How well do first-principles methods describe Ho3Ga5O12 garnet?

Volume: calculated: r²SCAN 11.44 Å³/atom | experiment: 11.60 Å³/atom (300 K, diffraction)